Computed values

At the PBEsol level, TaNb3As2Sb2 (space group Pmm2) shows a volume of 19.0 Å³ per atom.
According to PET-OMAD-S+D3(BJ) (machine-learned potential), Ba2TiSnO6 (space group P4/mmm) (+3% uniaxial strain along [100], other dimensions held) has an energy relative to the unstrained cell of 10.79 meV/atom and a uniaxial stress, positive in tension of 8.556 GPa.
At the HSEsol level, monoclinic Sn2GeSiO8 (space group No. 12) shows a calculated band gap of 3.29 eV.
At the PBE level, LaOs4As12 (space group Im-3) shows a density of states within about 0.4 eV of the Fermi level of 0.304 states/eV per atom.
According to SevenNet-0 (machine-learned potential), orthorhombic ScAlPAs (space group No. 25) (remark: without LO-TO splitting) has a highest zone-center phonon of 347 cm⁻¹.
According to PBEsol, rock salt lithium chloride (space group No. 225) has a Poisson's ratio (Hill average) of 0.224, a longitudinal speed of sound in a polycrystal of 5.556 km/s, a transverse speed of sound in a polycrystal of 3.313 km/s and an elastic Debye temperature of 431.5 K. Experiment gives LiCl (Fm-3m) a Poisson's ratio of 0.245 (298 K), a longitudinal speed of sound of 5.256 km/s (rock salt, 295 K, Hill average of measured single-crystal constants, ultrasonic pulse), a transverse speed of sound of 3.052 km/s (rock salt, 295 K, Hill average of measured single-crystal constants, ultrasonic pulse) and a Debye temperature of 422 K.
At the r2SCAN level, tetragonal SrCuNiAs2 (space group No. 119) (+3% strain applied along the [100] axis) shows a density of states at the Fermi level of 0.406 states/eV per atom, an energy relative to the unstrained cell of 4.802 meV/atom and a uniaxial stress, positive in tension of 2.419 GPa.
According to PBEsol, In2Ga3N5 (space group C2) has a hole mass (harmonic mean over directions) of 0.161 m_e.